Task: estimate the DFT (PBE) result for the (101) surface of Y2BiO2 (space group I4/mmm) (11.1 Å film) (remark: doubtful).
Answer: average DOS within approximately ±0.2 eV of the Fermi level 0.095 states/eV per atom

Task: estimate the DFT (PBEsol) result for a W atom occupying a Na lattice site in ferroelectric NNaO2 (1/8 substitution).
Answer: total magnetic moment per cell 1 Bohr magnetons and largest single-site spin moment (m_max) 0.101 Bohr magnetons

Q: What does PET-OMat-S (machine-learned potential) give for a (11-20) slab of Al2CO (space group P-6m2) (6.9 Å thick)?
A: The E_surf is 1.32 J/m².

Q: What does r²SCAN+rVV10 give for a (010) slab of arsenopyrite (AsFeS) (8.4 Å thick) (remark: doubtful)?
A: The work function is 4.81 eV.

Q: What does r2SCAN meta-GGA give for the (010) surface of MgZnO2 (space group Cmmm) (3.9 Å film)?
A: The average nearest-neighbor distance is 1.902 Å, the film thickness measured between the outermost atomic centers is 2.712 Å and the minimum interatomic distance is 1.888 Å.

Task: estimate the DFT (PBE) result for a (11-20) slab of 1T-RhTe2 (space group P-3m1) (9.8 Å thick).
Answer: average DOS within approximately ±0.2 eV of the Fermi level 0.604 states/eV per atom

Q: What does r2SCAN meta-GGA give for a Sb atom occupying a Sn lattice site (site 2 of 2) in ordered Sn0.2Ge0.8 (space group Cm) (1/6 substitution)?
A: The average DOS within approximately ±0.4 eV of the Fermi level is 0.130 states/eV per atom.

Q: What does PBE+D3(BJ) give for an isolated sheet of SeTeV (space group P3m1) (2L)?
A: The average nearest-neighbor distance is 2.546 Å, the thickness between the outermost atoms is 9.577 Å and the average layer-to-layer distance is 6.263 Å.

Q: What does DFT (PBEsol) give for a Co atom occupying a Li lattice site in LiNO3 (space group R-3c) (1/8 substitution)?
A: The lattice constant a is 4.672 Å, the cell parameter along the c axis is 14.85 Å, the average nearest-neighbor distance at the 6-coordinate dopant site is 2.056 Å and the atomic volume change ΔΩ/Ω_0 is -0.946 %.

Q: What does DFT (PBE) give for a (101) slab of CuO (space group P42/mmc) (7.7 Å thick)?
A: The average nearest-neighbor distance is 1.882 Å, the film thickness measured between the outermost atomic centers is 6.183 Å and the minimum interatomic distance is 1.843 Å.

Task: estimate the DFT (PBEsol) result for a (001) slab of fcc Ru (5.6 Å thick).
Answer: average nearest-neighbor distance 2.615 Å, film thickness measured between the outermost atomic centers 3.625 Å and minimum interatomic distance 2.615 Å

Q: What does r2SCAN meta-GGA give for a (11-20) slab of ordered InP0.5Sb0.5 (space group P3m1) (8.7 Å thick)?
A: The IP is 5.15 eV.

Q: What does PET-OMat-S (machine-learned potential) give for a sheet of WSSe (space group P-3m1) (1 layer) (remark: doubtful: it includes the strain energy of another functional's geometry)?
A: The enthalpy of formation is -0.68 eV atom⁻¹.

Task: estimate the DFT (PBE) result for a Nb atom occupying a Ti lattice site in NiSnTi (space group I-4m2) (12.5% Nb doping, +0.75% biaxial strain in the (001) plane).
Answer: lattice constant a 4.238 Å, cell parameter along the c axis 5.931 Å, average nearest-neighbor distance at the 4-coordinate dopant site 2.573 Å and atomic volume change ΔΩ/Ω_0 0.156 %

Task: estimate the r²SCAN+rVV10 result for an isolated sheet of Bi2Se3.
Answer: electron affinity χ 5.00 eV

Task: estimate the r2SCAN meta-GGA result for a (001) slab of GeNiPdSi (space group P21) (11.1 Å thick).
Answer: work function 4.55 eV

Experiment gives ClCs (Pm-3m) a static permittivity of 7.2.
Task: estimate the DFT-LDA result for ClCs (space group Pm-3m).
Answer: static dielectric constant κ 7.3

Task: estimate the DFT (PBE) result for a (11-20) slab of NiAs-type CrSb (space group P63/mmc) (8.0 Å thick).
Answer: average nearest-neighbor distance 2.694 Å, film thickness measured between the outermost atomic centers 6.273 Å and minimum interatomic distance 2.680 Å

Task: estimate the DFT (PBE) result for a film with its surfaces parallel to the (100) planes of AlMnY (thickness t ≈ 10 Å (ordered-cell indices), Pb substitution at the outermost Al sites).
Answer: work function 3.64 eV

Q: What does rVV10 give for an isolated sheet of Br2Pb (space group P63mc) (2L)?
A: The conduction-band effective mass is 0.31 m_0.

Task: estimate the DFT (PBE) result for the (100) surface of LiZnPS4 (space group I-4) (11.4 Å film).
Answer: electron affinity χ 3.40 eV

Measurements on O2Si (phase not stated) find an electron affinity of 0.9 eV.
Q: What does r2SCAN meta-GGA give for a (110) slab of orthorhombic tridymite (O2Si) (space group C2221) (4.4 Å thick)?
A: The electron affinity χ is 2.40 eV.

Q: What does DFT (PBE) give for the (100) surface of AgCuNiSn (space group Pmn21) (8.9 Å film) (remark: doubtful)?
A: The average DOS within approximately ±0.2 eV of the Fermi level is 0.566 states/eV per atom.

Task: estimate the PET-OMAD-S (machine-learned potential) result for SnSi2 (space group Cm).
Answer: volume 24.3 Å^3/atom

Q: What does DFT (PBEsol) give for a (010) slab of ordered Cd0.25Zn0.75O (space group Cm) (6.6 Å thick)?
A: The E_surf is 0.88 J/m².

Measurements on the (10-10) surface of GaN (P63mc) find an electron affinity of 4.06 eV ((10-10) face, scanning tunnelling spectroscopy in vacuum).
Task: estimate the HSE06@PBE result for a (10-10) slab of GaN (11.2 Å thick).
Answer: electron affinity χ 3.87 eV

In experiments on Ag (Fm-3m), the mean surface energy is 1.14 J/m² (crystal-vapour).
Task: estimate the SCC-DFTB (tight binding) result for a (11-20) slab of hcp Ag (space group P63/mmc) (4.4 Å thick).
Answer: E_surf 1.24 J/m²

Task: estimate the DFT (PBE) result for a (010) slab of O3Y2 (space group Pbcn) (11.6 Å thick).
Answer: average nearest-neighbor distance 2.211 Å, film thickness measured between the outermost atomic centers 10.68 Å and minimum interatomic distance 2.071 Å

Task: estimate the DFT (PBEsol) result for ordered W0.75Mo0.25Si2 (space group Cmmm) (remark: without LO-TO splitting).
Answer: highest-frequency Γ mode without LO–TO splitting 444 1/cm

Task: estimate the DFT (PBE) result for a neutral vacant Ge site (site 2 of 2) in CGe2Si3 (space group P3m1) (24-atom cell, μ_i = μ_i(pure element)) (remark: doubtful: it includes the strain energy of another functional's geometry).
Answer: E_form 1.24 eV

As measured, Li2Ga (Cmcm) has a = 4.562, b = 9.542, c = 4.364 Å (diffraction, on the paper's own axes).
Q: What does DFT (PBEsol) give for Li2Ga (space group Cmcm) (remark: doubtful)?
A: The lattice constant a is 4.496 Å, the cell parameter along the b axis is 9.474 Å and the cell parameter along the c axis is 4.314 Å.

Q: What does r2SCAN meta-GGA give for a N atom occupying an O lattice site (next to 1 Hf and 2 Zr) in HfO8TiZr2 (space group Cmmm) (1/16 substitution)?
A: The lattice constant a is 6.809 Å, the cell parameter along the b axis is 6.788 Å, the cell parameter along the c axis is 6.363 Å, the average nearest-neighbor distance at the 3-coordinate dopant site is 2.132 Å and the atomic volume change ΔΩ/Ω_0 is 0.921 %.